Simulation summary

* (11-3) double perovskite WCaSr2O6 surface [P21/c, No. 14]: r2SCAN meta-GGA surface energy 1.16 J/m2
* Sr4Sb2Se [I-42d, No. 122]: HSE06 hybrid DFT calculated band gap 1.74 eV
* Ag3Mg2AuGe2Te8 [P-4], temperature: 300: Boltzmann equation in r²SCAN+rVV10 mean width of the phonons, as a share of their frequency, at 300 K by the Boltzmann equation in r2SCAN 8.69 %
* Ru3CrB8 [Pmm2, No. 25]: GGA-PBEsol net magnetic moment 0.00 μB/atom
* Pt2LaB2C [I4/mmm, No. 139]: phonons alone in r²SCAN, at 300 K mean free path of electrons at 300 K in r2SCAN 5.1 nm
* OsPaSb [F-43m, No. 216]: r2SCAN meta-GGA net magnetic moment 0.00 μB/atom
* Ti8O5N3F8 [Pm]: r2SCAN meta-GGA (remark: the magnetic order is undecided) largest atomic moment 0.56 μB, magnetisation 0.21 T, lead of parallel spins over the best other order 1 meV per magnetic atom
* YBO3 [Cmcm, No. 63], temperature: 300, mass of: Y, mass: 45.0: Boltzmann equation in PET-MAD, on a structure that the potential relaxed and DFT didn't, with Y's mass set to 45 mean lattice thermal conductivity at 300 K by the Boltzmann equation in a learned potential, with one element's mass changed 8.90 W/(m K), lattice thermal conductivity in its best direction at 300 K by the Boltzmann equation in a learned potential, with one element's mass changed 10.57 W/(m K), lattice thermal conductivity in its worst direction at 300 K by the Boltzmann equation in a learned potential, with one element's mass changed 7.34 W/(m K), ratio of the best direction's lattice thermal conductivity to the worst's at 300 K by the Boltzmann equation in a learned potential, with one element's mass changed 1.44, mean lattice thermal conductivity with one isotope of each element at 300 K by the Boltzmann equation in a learned potential, with one element's mass changed 8.93 W/(m K), mean width of the phonons, as a share of their frequency, at 300 K by the Boltzmann equation in a learned potential, with one element's mass changed 1.50 %
* monoclinic TaBiBa2O6: r²SCANh calculated least direct gap 3.54 eV, density 8.06 g/cm³; vs experiment: TaBiBa2O6 (R-3): band gap 3.2 eV (film, 40 nm, optical absorption)
* Mn3GaO6 [Ia-3]: r2SCAN meta-GGA density 5.34 g/cm³, energy above competing phases -7 meV/atom, cohesive energy 5.04 eV/atom
* PtCs2Se16 [P-4b2, No. 117], temperature: 300: r²SCAN+rVV10 lattice thermal conductivity in its best direction at 300 K by the Boltzmann equation in r2SCAN 0.33 W/(m K), mean lattice thermal conductivity with one isotope of each element at 300 K by the Boltzmann equation in r2SCAN 0.30 W/(m K), share of the heat-carrying phonons' scattering that is by four-phonon collisions at 300 K by the Boltzmann equation in r2SCAN 14.7 %, free path beyond which half of the heat is carried at 300 K by the Boltzmann equation in r2SCAN 9.7 nm, lattice thermal conductivity along a at 300 K by the Boltzmann equation in r2SCAN 0.33 W/(m K), lattice thermal conductivity along b at 300 K by the Boltzmann equation in r2SCAN 0.33 W/(m K)
* GaBe2F7 [R-3, No. 148], temperature: 300, grain: 20: r2SCAN meta-GGA lattice thermal conductivity in its best direction at 300 K by the Boltzmann equation in r2SCAN 4.38 W/(m K), mean lattice thermal conductivity with one isotope of each element at 300 K by the Boltzmann equation in r2SCAN 4.29 W/(m K), share of the heat-carrying phonons' scattering that is by four-phonon collisions at 300 K by the Boltzmann equation in r2SCAN 18.6 %, free path beyond which half of the heat is carried at 300 K by the Boltzmann equation in r2SCAN 10.6 nm, lattice thermal conductivity along a at 300 K by the Boltzmann equation in r2SCAN 4.38 W/(m K), lattice thermal conductivity along b at 300 K by the Boltzmann equation in r2SCAN 4.38 W/(m K)
* KUS2 [R-3m]: r2SCAN meta-GGA calculated band gap 0.00 eV
* Se4S2O6F2 [P-1, No. 2]: HSE06+D3 net magnetic moment 0.00 μB/atom
* Ba2Si3O8 [P21, No. 4]: r2SCAN meta-GGA volume 15.7 Å³/atom; vs experiment: volume 15.67 Å³/atom (diffraction)
* GdAu3O6 [R-3]: r2SCAN meta-GGA (remark: the magnetic order is undecided) largest atomic moment 6.88 μB, magnetisation 0.62 T, lead of parallel spins over the best other order 0.0 meV per magnetic atom